Simulation summary

Within r2SCAN, AlKS2 in C2, monoclinic is found to have an a of 12.12 angstrom, a unit-cell edge length b of 7.020 angstrom, a lattice constant c of 5.817 angstrom, a ρ of 1.789 g/cm3, a mean nearest-neighbour (NN) spacing of 2.472 angstrom and a conventional-cell β of 102.3 degrees. Within r2SCAN+D3(BJ), Bi3Se4 in R-3m, rhombohedral (-1% uniaxial strain along [0001]) is found to have an a of 4.331 angstrom, a lattice constant c of 37.38 angstrom, a ρ of 7.735 g/cm3, a mean nearest-neighbour (NN) spacing of 2.903 angstrom, a distance from selenium to the closest atom in its first coordination shell of 2.852 angstrom and a d_max from Se to its first coordination shell of 3.166 angstrom. Experiment gives unstrained Bi3Se4 (R-3m) a = 4.23, c = 40.4 Å (powder XRD). C2H2N2O in Pnma, orthorhombic (at 3 GPa) was studied in HSE06+D3, where its a equals 8.376 angstrom, its unit-cell edge length b equals 4.735 angstrom, its lattice constant c equals 6.852 angstrom, its ρ equals 1.712 g/cm3, its mean nearest-neighbour (NN) spacing equals 1.117 angstrom and its distance from carbon to the closest atom in its first coordination shell equals 1.149 angstrom. Experiment gives C2H2N2O (Pnma) a = 8.519, b = 5.427, c = 7.235 Å (single crystal, 293 K, single-crystal X-ray diffraction, on the paper's own axes). Ni4Pt4CoFe in P4mm, tetragonal was studied in r2SCAN, where its a equals 2.700 angstrom, its lattice constant c equals 17.59 angstrom, its ρ equals 14.63 g/cm3 and its mean nearest-neighbour (NN) spacing equals 2.572 angstrom. WTi2S2Se4 in P3m1 (-3% biaxial strain in the (0001) plane) was studied in r2SCAN+D3(BJ), where its a equals 3.254 angstrom, its lattice constant c equals 19.72 angstrom, its ρ equals 6.057 g/cm3, its mean nearest-neighbour (NN) spacing equals 2.479 angstrom, its distance from tungsten to the closest atom in its first coordination shell equals 2.424 angstrom and its d_max from W to its first coordination shell equals 2.425 angstrom. CuKSe in P63/mmc, hexagonal was studied in r2SCAN, where its a equals 4.158 angstrom, its lattice constant c equals 9.654 angstrom, its ρ equals 4.173 g/cm3 and its mean nearest-neighbour (NN) spacing equals 2.735 angstrom. When it is measured, a = 4.18 Å. Within r2SCAN, Sn2CuAu2Ni3 in Pm, monoclinic (+2.4% uniaxial strain along [100]) is found to have an a of 5.540 angstrom, a unit-cell edge length b of 4.386 angstrom, a lattice constant c of 5.616 angstrom, a ρ of 12.03 g/cm3, a mean nearest-neighbour (NN) spacing of 2.629 angstrom and a distance from copper to the closest atom in its first coordination shell of 2.615 angstrom. Within r2SCAN, BaAl2ZrO6 in P4/mmm is found to have an a of 3.744 angstrom, a lattice constant c of 7.462 angstrom, a ρ of 6.008 g/cm3, a mean nearest-neighbour (NN) spacing of 1.998 angstrom, a distance from zirconium to the closest atom in its first coordination shell of 2.454 angstrom and a d_max from Zr to its first coordination shell of 2.648 angstrom. Within r2SCAN, ordered HgS0.2Te0.8 in Imm2, orthorhombic (+2% biaxial strain in the (010) plane) is found to have an a of 4.663 angstrom, a unit-cell edge length b of 22.47 angstrom, a lattice constant c of 6.539 angstrom, a ρ of 7.492 g/cm3, a mean nearest-neighbour (NN) spacing of 2.749 angstrom and a distance from mercury to the closest atom in its first coordination shell of 2.603 angstrom. Within r2SCAN, In3HfTi12 in Imm2, orthorhombic is found to have an a of 5.956 angstrom, a unit-cell edge length b of 9.555 angstrom, a lattice constant c of 10.24 angstrom, a ρ of 6.254 g/cm3, a mean nearest-neighbour (NN) spacing of 2.913 angstrom and a distance from hafnium to the closest atom in its first coordination shell of 2.936 angstrom. Within r2SCAN, InCuOTe in P4/nmm, tetragonal is found to have an a of 3.920 angstrom, a lattice constant c of 9.564 angstrom, a ρ of 7.277 g/cm3 and a mean nearest-neighbour (NN) spacing of 2.413 angstrom. Sn3Ge3Se5Te in P4mm, tetragonal (+0.8% biaxial strain in the (001) plane) was studied in HSE06, where its a equals 4.203 angstrom, its lattice constant c equals 17.92 angstrom, its ρ equals 5.752 g/cm3, its mean nearest-neighbour (NN) spacing equals 2.718 angstrom, its distance from tellurium to the closest atom in its first coordination shell equals 2.817 angstrom and its d_max from Te to its first coordination shell equals 3.277 angstrom. C4H4N2O3 in P-1 was studied in HSE06+D3, where its a equals 4.577 angstrom, its unit-cell edge length b equals 7.010 angstrom, its lattice constant c equals 7.334 angstrom, its ρ equals 1.833 g/cm3, its mean nearest-neighbour (NN) spacing equals 1.119 angstrom and its distance from nitrogen to the closest atom in its first coordination shell equals 1.030 angstrom. In the lab, C4H4N2O3 (P-1) shows a = 4.62, b = 7.049, c = 7.345 Å (single crystal, 150 K, single-crystal X-ray diffraction, on the paper's own axes). Within PBEsol, LaMn2GeSi in I4mm (+1.5% biaxial strain in the (001) plane) is found to have an a of 4.042 angstrom, a lattice constant c of 10.51 angstrom, a ρ of 6.757 g/cm3, a mean nearest-neighbour (NN) spacing of 2.531 angstrom, a distance from germanium to the closest atom in its first coordination shell of 2.426 angstrom and a d_max from Ge to its first coordination shell of 2.426 angstrom. Within PBEsol, uranium diantimonide (USb2) in P4/nmm, tetragonal is found to have an a of 4.250 angstrom, a lattice constant c of 8.506 angstrom, a ρ of 10.41 g/cm3 and a mean nearest-neighbour (NN) spacing of 3.048 angstrom. In experiments on USb2 (P4/nmm), a = 4.272, c = 8.759 Å (tetragonal) and the density is 10.04 g/cm³ (tetragonal). MnCo4In3 in R-3m (+1% biaxial strain in the (0001) plane) was studied in PBEsol, where its a equals 4.298 angstrom, its lattice constant c equals 20.86 angstrom, its ρ equals 9.477 g/cm3, its mean nearest-neighbour (NN) spacing equals 2.540 angstrom, its distance from manganese to the closest atom in its first coordination shell equals 2.541 angstrom and its d_max from Mn to its first coordination shell equals 2.626 angstrom. Within PBEsol, Ni8Co4Fe in C2/m, monoclinic (at 2 GPa) is found to have an a of 7.768 angstrom, a unit-cell edge length b of 3.447 angstrom, a lattice constant c of 10.10 angstrom, a ρ of 9.382 g/cm3, a mean nearest-neighbour (NN) spacing of 2.430 angstrom and a distance from iron to the closest atom in its first coordination shell of 2.443 angstrom. Tl3AsTe3 in R3m, rhombohedral was studied in PBEsol, where its a equals 10.44 angstrom, its lattice constant c equals 7.115 angstrom, its ρ equals 7.940 g/cm3 and its mean nearest-neighbour (NN) spacing equals 2.935 angstrom. SrZrSe3 in Pnma was studied in r2SCAN, where its a equals 9.034 angstrom, its unit-cell edge length b equals 3.990 angstrom, its lattice constant c equals 14.57 angstrom, its ρ equals 5.256 g/cm3, its mean nearest-neighbour (NN) spacing equals 2.758 angstrom and its distance from strontium to the closest atom in its first coordination shell equals 3.196 angstrom. CeCoGeH in P4/nmm was studied in r2SCAN, where its a equals 3.970 angstrom, its lattice constant c equals 7.426 angstrom, its ρ equals 7.739 g/cm3, its mean nearest-neighbour (NN) spacing equals 2.364 angstrom, its distance from cobalt to the closest atom in its first coordination shell equals 2.348 angstrom and its d_max from Co to its first coordination shell equals 2.348 angstrom. In experiments on CeCoGeH (P4/nmm), a = 4.04, c = 7.735 Å (diffraction). Al4Sc2InN7 in R3m, rhombohedral was studied in r2SCAN, where its a equals 3.243 angstrom, its lattice constant c equals 56.60 angstrom, its ρ equals 3.970 g/cm3, its mean nearest-neighbour (NN) spacing equals 1.941 angstrom, its distance from scandium to the closest atom in its first coordination shell equals 2.045 angstrom and its d_max from Sc to its first coordination shell equals 2.137 angstrom. Si24H56BiI9N4 in P-1, triclinic was studied in PBEsol (remark: doubtful), where its a equals 10.14 angstrom and its unit-cell edge length b equals 10.99 angstrom. GaAu3Mn in P21/m, monoclinic (spins ferromagnetic) was studied in PBEsol, where its a equals 4.756 angstrom, its unit-cell edge length b equals 4.684 angstrom, its lattice constant c equals 7.557 angstrom, its ρ equals 14.83 g/cm3, its mean nearest-neighbour (NN) spacing equals 2.725 angstrom and its conventional-cell β equals 107.9 degrees. Within r2SCAN, InAu2RhLa4 in R-3m, rhombohedral is found to have an a of 5.360 angstrom, a lattice constant c of 25.73 angstrom, a ρ of 9.084 g/cm3, a mean nearest-neighbour (NN) spacing of 3.083 angstrom and a d_max from La to its first coordination shell of 3.698 angstrom. Within r2SCAN, In3As2Sb in P-3m1, trigonal (-2.4% uniaxial strain along [0001]) is found to have an a of 4.099 angstrom, a lattice constant c of 10.13 angstrom, a ρ of 6.940 g/cm3, a mean nearest-neighbour (NN) spacing of 2.860 angstrom, a distance from antimony to the closest atom in its first coordination shell of 3.053 angstrom and a d_max from Sb to its first coordination shell of 3.053 angstrom. SiCl2F3I in Cmce was studied in r2SCAN+D3(BJ), where its a equals 6.527 angstrom, its unit-cell edge length b equals 8.260 angstrom, its lattice constant c equals 23.41 angstrom, its ρ equals 2.978 g/cm3, its mean nearest-neighbour (NN) spacing equals 1.960 angstrom and its distance from chlorine to the closest atom in its first coordination shell equals 2.493 angstrom. Cs2Lu2Bi2S in I4/mmm was studied in r2SCAN, where its a equals 5.179 angstrom, its lattice constant c equals 19.84 angstrom, its ρ equals 6.652 g/cm3 and its mean nearest-neighbour (NN) spacing equals 3.074 angstrom. Within r2SCAN, 51R-SiC in R3m (+1.2% uniaxial strain along [0001]) is found to have an a of 3.075 angstrom, a lattice constant c of 129.9 angstrom, a ρ of 3.192 g/cm3, a mean nearest-neighbour (NN) spacing of 1.887 angstrom, a distance from silicon to the closest atom in its first coordination shell of 1.886 angstrom and a d_max from Si to its first coordination shell of 1.911 angstrom. In experiments on unstrained SiC (51R(1), R3m), a = 3.073 Å. In experiments on unstrained SiC (51R, R3m), the density is 3.218 g/cm³ (300 K). La5SbBi4 in I4/m, tetragonal (+2% uniaxial strain along [001]) was studied in r2SCAN, where its a equals 10.47 angstrom, its lattice constant c equals 6.771 angstrom, its ρ equals 7.390 g/cm3, its mean nearest-neighbour (NN) spacing equals 3.297 angstrom, its distance from lanthanum to the closest atom in its first coordination shell equals 3.284 angstrom and its d_max from La to its first coordination shell equals 3.385 angstrom. Within r2SCAN+D3(BJ), PtZrSe2Te2 in P-3m1, trigonal is found to have an a of 3.888 angstrom, a lattice constant c of 12.01 angstrom, a ρ of 7.385 g/cm3 and a mean nearest-neighbour (NN) spacing of 2.691 angstrom. Within PBEsol, CuLiNaF6 in P312, trigonal is found to have an a of 5.032 angstrom, a lattice constant c of 4.964 angstrom, a ρ of 3.165 g/cm3 and a mean nearest-neighbour (NN) spacing of 1.907 angstrom. In2RhV5 in P-4m2, tetragonal was studied in r2SCAN, where its a equals 4.914 angstrom, its lattice constant c equals 4.980 angstrom, its ρ equals 8.107 g/cm3, its mean nearest-neighbour (NN) spacing equals 2.514 angstrom, its distance from rhodium to the closest atom in its first coordination shell equals 2.490 angstrom and its d_max from Rh to its first coordination shell equals 3.047 angstrom.